First-principles data

r2SCAN+rVV10 predicts that NbMn$_2$ in No. 227 has a volume of 14 Å³/atom.
r2SCAN predicts that Sr2ZnGeS5 in Cmce has a volume of 24 Å³/atom.
r2SCAN gives Ca$_5$Bi$_6$NiO$_{12}$Cl$_6$ in No. 38 a volume of 18 Å³/atom.
r2SCAN+rVV10 gives Y2TiO3(O2)2 in Immm a volume of 12 Å³/atom.
r2SCAN+rVV10 gives Ag$_2$ZnSnS$_3$ in No. 1 a volume of 21 Å³/atom.
r2SCAN predicts that Mg$_2$ZrO$_3$ in No. 119 has a volume of 11 Å³/atom.
r2SCAN gives CaMgO2 in Pmn21 a volume of 13 Å³/atom.
r2SCAN predicts that HfTiC2 in R-3m has a volume of 11 Å³/atom.
r2SCAN predicts that CoAl$_2$ in No. 65 (non-spin-polarized) has a volume of 13 Å³/atom.
r2SCAN+rVV10 gives Bi2O3 in Cm a volume of 18 Å³/atom. In experiments on Bi2O3 (P-421c), the volume is 16.88 Å³/atom (diffraction).
r2SCAN gives BaSiF$_6$ in No. 166 a volume of 13 Å³/atom. Experimentally, BaSiF6 (R-3m) has a volume of 13.08 Å³/atom (diffraction).
r2SCAN gives rutile PdO$_2$ (non-spin-polarized) a volume of 11 Å³/atom.